Q: What does DFT (r2SCAN) give for triclinic As2Ba3N8O6P4 (P-1, #2) (uniaxial strain ε = +2.4% along [001])?
A: The ε_s is 11.4.

Task: estimate the r²SCAN+SOC result for triclinic Ba3Hf3P4Sb2 (P-1, #2).
Answer: calculated energy gap 0.00 eV

Task: estimate the PET-MAD-S 1.6 (machine-learned potential) result for Ni2AuCd (P4/mmm) (-1% uniaxial strain along [100]).
Answer: average volume per atom 14.1 Å^3/atom

Task: estimate the hybrid DFT (HSE06) result for tetragonal GaN3Sc2 (I4/mmm, #139) ((001) in-plane biaxial strain of +1%).
Answer: average volume per atom 10.9 Å^3/atom

Q: What does WC give for tetragonal NNaSr (I4mm, #107) (remark: without LO-TO splitting)?
A: The highest-frequency Γ mode without LO–TO splitting is 349 1/cm.

Q: What does PET-OMat-S (machine-learned potential) give for monoclinic Nb2TaTiW4 (C2/m, #12) (remark: without LO-TO splitting)?
A: The highest-frequency Γ mode without LO–TO splitting is 267 1/cm.

Q: What does DFT (PBEsol) give for tetragonal Cu5TeY (P4/mmm, #123) (remark: without LO-TO splitting)?
A: The highest-frequency Γ mode without LO–TO splitting is 214 1/cm.

Q: What does SevenNet-0 (machine-learned potential) give for TiRh2Ge (I4/mmm)?
A: The highest Γ-point phonon frequency of the simulation cell is 219.2 1/cm.

Task: estimate the r²SCAN+D3(BJ) result for cubic BaGa4Sr (F-43m, #216).
Answer: density of electronic states g(E) within roughly 0.2 eV on either side of the Fermi level 0.517 states/eV per atom

When BaC2 (tetragonal, I4/mmm) is measured, the density is 3.895 g/cm³ (X-ray).
Q: What does DFT (r2SCAN) give for BaC2 (C2/m)?
A: The density is 3.817 g cm⁻³, the avg. NN distance r_NN is 1.822 Å, the lattice parameter a is 8.088 Å, the b is 4.401 Å, the unit-cell edge length c is 8.304 Å and the β (conventional cell) is 108.2 degrees.

Q: What does DFT (PBEsol) give for monoclinic Mg2Se3TeZn2 (C2, #5) (at the lattice parameters of Cd2Zn2Se3Te)?
A: The avg. NN distance r_NN is 2.523 Å and the ⟨d_NN⟩ (Mg site, 4-fold coordination) is 2.648 Å.

Q: What does PET-OMat-S (machine-learned potential) give for tetragonal B2GaInN4 (I-42m, #121) (uniaxial strain ε = +1.6% along [001])?
A: The average volume per atom is 9.4 Å^3/atom.

Task: estimate the PET-OMat-S (machine-learned potential) result for Pd2In3 (P-3m1) (-2% uniaxial strain along [11-20]) (remark: without LO-TO splitting).
Answer: highest-frequency Γ mode without LO–TO splitting 166 1/cm

Task: estimate the Stillinger-Weber (force field) result for monoclinic S2SeTe2Zn5 (Cm, #8) ((001) in-plane biaxial strain of +1%).
Answer: strain-induced change in total energy 1.979 meV atom⁻¹ and average in-plane stress (σ_xx + σ_yy)/2 (tensile > 0) 1.302 GPa

When CaO (Fm-3m) is measured, the band gap is 7.09 eV (rock-salt).
Task: estimate the r²SCAN+rVV10 result for rock-salt CaO (Fm-3m).
Answer: calculated energy gap 4.16 eV

Q: What does MS-PBEl give for Li7AgO4 (P-43m)?
A: The harmonic mean of the directional hole effective masses is 1.825 mₑ.

Q: What does GFN1-xTB (tight binding) give for rhombohedral NbS8W3 (R-3m, #166)?
A: The calculated energy gap is 0.00 eV.

As measured, unstrained Mn2CoIn (F-43m) has a saturation moment per atom of 0.475 μB (polycrystal, 5 K, SQUID).
Q: What does r²SCAN+rVV10 give for Mn2CoIn (F-43m) (-1.5% biaxial strain in the (111) plane) (remark: not the ground state)?
A: The magnetic moment is 2.04 μB/atom.

Q: What does DFT (PBEsol) give for trigonal AgTe2Y (P3m1, #156)?
A: The average volume per atom is 30.4 Å^3/atom.

As measured, NaGaH4 (Cmcm) has a volume of 13.32 Å³/atom (diffraction).
Q: What does GAM give for NaGaH4 (F-43m)?
A: The average volume per atom is 15.0 Å^3/atom.

Task: estimate the HSE12s result for orthorhombic Al5TaTi2 (Pmmm, #47).
Answer: frequency of the lowest Γ-point optical mode (negative values denote imaginary frequencies) 148.6 1/cm

Q: What does DFT (LDA) give for rhombohedral Ga2Se2Te (R-3m, #166) ((0001) plane strained biaxially by +1%, remaining dimensions unchanged)?
A: The density of electronic states g(E) within roughly 0.2 eV on either side of the Fermi level is 0.311 states/eV per atom, the strain-induced change in total energy is 2.188 meV atom⁻¹ and the average in-plane stress (σ_xx + σ_yy)/2 (tensile > 0) is 1.566 GPa.

Q: What does r²SCAN+rVV10 give for trigonal FeGa2O4 (P-3m1, #164)?
A: The B_0 is 116 GPa.

Task: estimate the SevenNet-l3i5 (machine-learned potential) result for Ti4WRu3 (P4/mmm) (on the lattice of Ti4WCo3) (remark: without LO-TO splitting).
Answer: highest-frequency Γ mode without LO–TO splitting 306 1/cm